{"formula": "V₂Al₅", "sg": "P4/mbm, #127", "case": "+1% [100] uniaxial strain", "xc": "DFT-PBEsol", "volume [Å3/atom]": 15.6}
{"formula": "CoAg₃Cu₂", "sg": "P4mm, #99", "case": "P = 4.5 GPa", "xc": "DFT-PBE", "volume [Å3/atom]": 14.2}
{"formula": "Mo₄S₃Se₂Te₃", "sg": "Pm, #6", "xc": "PBE+D3(BJ)", "volume [Å3/atom]": 20.5}
{"formula": "PbGeCSe", "sg": "R3m, #160", "case": "P = 2 GPa", "xc": "DFT-PBE", "volume [Å3/atom]": 24.2}
{"formula": "hexagonal zinc sulfide", "experiment": "volume = 19.81 Å³/atom (diffraction)", "xc": "SevenNet-0 (machine-learned potential)", "volume [Å3/atom]": 20.3}
{"formula": "Hf₃ZrTiN₅", "sg": "Imm2, #44", "xc": "DFT-PBE", "volume [Å3/atom]": 11.4}
{"formula": "FeSi-type cobalt monosilicide", "case": "+1% (111) biaxial strain", "xc": "GFN1-xTB (tight binding)", "volume [Å3/atom]": 11.6}
{"formula": "Ta₄Ru₂N₃", "sg": "C2/m, #12", "case": "+1.5% (001) biaxial strain", "xc": "DFT (r2SCAN)", "volume [Å3/atom]": 13.0}
{"formula": "Sr3Nb2ZrO9", "sg": "P-3m1", "xc": "DFT-PBEsol", "volume [Å3/atom]": 13.3}
{"formula": "TiNbCuAl5", "sg": "P4/mmm", "case": "+2% biaxial strain in the (001) plane", "xc": "DFT (r2SCAN)", "volume [Å3/atom]": 15.9}
{"formula": "Ge₃Si₃N₈", "sg": "Pm, #6", "case": "P = 2 GPa", "xc": "DFT-PBEsol", "volume [Å3/atom]": 11.3}
{"formula": "HfZrGe₂O₈", "sg": "Pmmm, #47", "xc": "MACE-MPA-0 (machine-learned potential)", "volume [Å3/atom]": 11.5}
{"formula": "InCu2", "sg": "P-3m1", "xc": "DFT-PBEsol", "volume [Å3/atom]": 15.3}
{"formula": "AlGa₃O₆", "sg": "Cm, #8", "case": "+2% (010) biaxial strain", "xc": "DFT-PBEsol", "volume [Å3/atom]": 10.5}
{"formula": "Ru₃Co", "sg": "Immm, #71", "xc": "DFT-PBEsol", "volume [Å3/atom]": 12.8}
{"formula": "niobium", "experiment": "volume = 17.98 Å³/atom (diffraction)", "xc": "DFT (LDA)", "volume [Å3/atom]": 17.1}